Calculated properties

According to HSE06@PBE, the cubic AlN (110) surface in F-43m (slab thickness = 4.6 Å) has a theoretical direct band gap of 3.417 eV. Experimentally, AlN (F-43m) has a smallest direct gap of 5.93 eV (film, spectroscopic ellipsometry).
At the SevenNet-l3i5 (machine-learned potential) level, F substituting for O (site 1 of 4) in ZrTiO4 in C2/m (1 in 24) shows a substitution energy E$_{sub}$ of -0.40 eV.
According to optB88-vdW, a 2D slab of MoReS$_{4}$ in Cm (2 ML) has a cleaving energy of 0.49 J m-2.
At the TPSS level, a neutral C antisite on the N site (C$_{\mathrm{N}}$) in Hf$_{2}$CN in R-3m (28-atom supercell, elemental reference states) (remark: doubtful: it includes the strain energy of another functional's geometry) shows a ΔE$_{f}$ of 1.47 eV.
According to SevenNet-0 (machine-learned potential), Co$_{3}$Au in Pm-3m has a V/N of 12.8 Å³ per atom.
At the PET-OMat-S (machine-learned potential) level, Zn substituting for Ni (Zn$_{\mathrm{Ni}}$) in TiNiSi$_{2}$ in Pmmm (1 out of 8) shows a substitution energy E$_{sub}$ of 0.84 eV.
At the DFT-PBE level, the tetragonal GeO$_{2}$ (101) surface (slab thickness = 12.1 Å) shows a conduction band minimum below the vacuum level of 5.37 eV.
According to DFT (r2SCAN), a neutral Ti antisite on the Pt site (Ti$_{\mathrm{Pt}}$) in half-Heusler TiPtSn (24 atoms/cell) (remark: doubtful) has a max. atomic spin moment m$_{s}$ of 1.246 μB.
According to DFT-PBE, TiWO$_{4}$ in Pc has a density of states N(E) averaged over approximately E$_{F}$ ± 0.4 eV of 0.461 states/eV per atom.
According to DFT-PBE, ZrTa3C4 in P21/m has a shortest nearest-neighbor distance of 2.220 Å.
According to DFT-PBEsol, LaPtNiSi2 in I4mm has a V/N of 17.0 Å³ per atom.
At the PBEsol+D3 level, Sn$_{5}$PbC$_{2}$Ge$_{4}$ in C2 (remark: doubtful: it includes the strain energy of another functional's geometry) shows an enthalpy of mixing ΔH$_{mix}$ from the I-4m2 end members Sn$_{3}$CGe$_{2}$ and Pb$_{3}$CGe$_{2}$ of 3.152 meV per atom.
At the DFT-PBEsol level, ordered Sr$_{0.5}$Ca$_{0.5}$H$_{2}$ in Pmc2$_{1}$ (remark: without LO-TO splitting) shows a highest phonon wavenumber at q = 0 (without LO–TO splitting) of 1103 cm^-1.
At the DFT (r2SCAN) level, a neutral O vacancy in Lu2O3 in Ia-3 (40-atom cell, O-rich) shows a ΔE$_{f}$ of 6.99 eV.
At the PBE+D3(BJ) level, a sheet of Sr2CuO2I2 shows a density of states N(E) averaged over approximately E$_{F}$ ± 0.4 eV of 0.161 states/eV per atom.
At the DFT-PBE level, zircon-type ScAsO4 in I41/amd shows a mass density of 4.237 g cm⁻³, a mean nearest-neighbour (NN) spacing of 1.794 Å, a lattice constant a of 6.825 Å, a lattice parameter c of 6.188 Å and an average distance between Sc and its 8 nearest neighbours of 2.248 Å. Measurements on it find a = 6.72, c = 6.112 Å (zircon type).
At the PET-OMat-S (machine-learned potential) level, HfTi$_{2}$VO$_{8}$ in P-1 shows a modulus of rigidity (Hill average) of 105.9 GPa, a VRH Young's modulus of 271.4 GPa, a highest Γ-point phonon frequency of the simulation cell of 767.2 cm^-1, an enthalpy of mixing ΔH$_{mix}$ from the C2/m end members Ti$_{3}$VO$_{8}$ and Hf$_{3}$VO$_{8}$ of 8.013 meV per atom, a Poisson's ratio (Voigt–Reuss–Hill average) of 0.281 and a longitudinal sound velocity v$_{l}$ (polycrystalline) of 7.854 km/s.
According to TPSS, ordered Ga$_{0.375}$Al$_{0.625}$Sb in Cm (remark: doubtful: it includes the strain energy of another functional's geometry) has a formation energy of -0.13 eV atom⁻¹.
At the r2SCAN+SOC level, the VWMoSi$_{6}$ (100) surface in Fmm2 (slab thickness = 9.1 Å) shows a density of states N(E) averaged over approximately E$_{F}$ ± 0.2 eV of 0.619 states/eV per atom.
According to DFT (LDA), the β-Ge$_{3}$N$_{4}$ (0001) surface (slab thickness = 4.6 Å) has a conduction band minimum below the vacuum level of 5.94 eV.
At the DFT-PBEsol level, the GaAl$_{2}$N$_{3}$ (11-20) surface in P-3m1 (slab thickness = 7.3 Å) shows a conduction band minimum below the vacuum level of 4.36 eV.
According to DFT (r2SCAN), a 2D slab of TiSnS$_{2}$Se$_{2}$ (remark: doubtful) has a workfunction of 6.01 eV.
At the DFT-PBEsol level, a neutral Sc antisite on the Ta site (Sc$_{\mathrm{Ta}}$) (site 2 of 2) in LuScTa$_{2}$O$_{8}$ in P2 (24 atoms/cell) shows a mean radial displacement of the defect's first coordination shell (positive outward) of 0.092 Å and a greatest distance moved by any host atom of 0.115 Å.
At the revPBE level, Ag substituting for Cu (Ag$_{\mathrm{Cu}}$) in ScCu$_{2}$ in I4/mmm (1 out of 18) (remark: doubtful: it includes the strain energy of another functional's geometry) shows a substitution energy E$_{sub}$ of 0.11 eV.